DFT results

At the SevenNet-l3i5 (machine-learned potential) level, ScYAg6 (space group R-3m) shows a V/N of 20.0 Å³ per atom.
According to PBE+U, SbNi6PO12 (space group F-43m) has a V/N of 10.4 Å³ per atom.
According to DFT-PBE, ordered Al₀.₅Ga₀.₅As₀.₅P₀.₅ (space group Pmm2, #25) has a V/N of 22.2 Å³ per atom.
According to MS2, antiperovskite Sc3BIn (space group Pm-3m) has a V/N of 20.6 Å³ per atom. In experiments on Sc3BIn (Pm-3m), the volume is 18.96 Å³/atom (diffraction).
According to Stillinger-Weber (force field), ordered Cd₀.₅Zn₀.₅S₀.₇₅Te₀.₂₅ (space group P3m1, #156) has a V/N of 24.0 Å³ per atom.
According to DFT-PBEsol, Cu3PS4 (space group Pmn21) has a V/N of 16.7 Å³ per atom. As measured, it has a volume of 17.52 Å³/atom (diffraction).
At the WC level, ordered Ba₀.₅Sr₀.₅TiO₃ (space group Fm3̄m, #225) shows a V/N of 12.3 Å³ per atom.
According to EAM (force field), WAg (space group Cmmm) (at 7.5 GPa) has a V/N of 16.4 Å³ per atom.
At the DFT (LDA) level, ordered Mg₀.₅Zn₀.₅O (space group P4/mmm, #123) shows a V/N of 9.2 Å³ per atom.
At the DFT-PBEsol level, ordered MgPbSe₀.₅Te₁.₅ (space group Fmm2, #42) shows a V/N of 37.4 Å³ per atom.
At the BLYP level, body-centered cubic Mo shows a V/N of 16.5 Å³ per atom. In experiments on it, the volume is 15.58 Å³/atom (diffraction).
At the DFT-PBEsol level, Si₄C₃Ge (space group P4̄m2, #115) shows a V/N of 12.3 Å³ per atom.